{"compound": "orthorhombic SnGaLaCa", "space_group": "Amm2, no. 38", "method": "r2SCAN", "transverse speed of sound in a polycrystal [km/s]": 2.453, "elastic Debye temperature [K]": 262.4}
{"compound": "cubic ZnAgF3", "space_group": "Pm-3m, no. 221", "method": "r2SCAN", "volume [Å³/atom]": 13, "experiment": "volume 11.77 Å³/atom (diffraction)"}
{"compound": "rhombohedral RhLuH6", "space_group": "R-3m, no. 166", "method": "MS0", "hole mass (harmonic mean over directions) [m_e]": 0.248}
{"compound": "trigonal Al5Ni", "space_group": "P-3m1, no. 164", "method": "MACE-MPA-0 (machine-learned potential)", "lowest optical phonon at the zone centre (negative if imaginary) [cm⁻¹]": 70.31}
{"compound": "L12 Pt3Ag", "space_group": "Pm-3m", "system": "-0.5% uniaxial strain along [110]", "method": "SCAN", "remark": "doubtful", "density of states within about 0.2 eV of the Fermi level [states/eV per atom]": 0.857}
{"compound": "monoclinic GaAl3O4", "space_group": "C2, no. 5", "system": "biaxially strained by +2% in the (001) plane, cell otherwise fixed", "method": "PET-OMat-S (machine-learned potential)", "energy relative to the unstrained cell [meV/atom]": 9.428, "mean in-plane stress, positive in tension [GPa]": 5.390}
{"compound": "tetragonal Ga4Cu2VZr", "space_group": "P4mm, no. 99", "system": "uniaxially strained by +3% along [100]", "method": "SOGGA", "density of states within about 0.2 eV of the Fermi level [states/eV per atom]": 0.556}
{"compound": "tetragonal Pb3Ru4Mn", "space_group": "I4/mmm, no. 139", "system": "-0.8% isotropic strain within the (001) plane", "method": "r2SCAN", "strain normal to the (001) plane [%]": 0.743}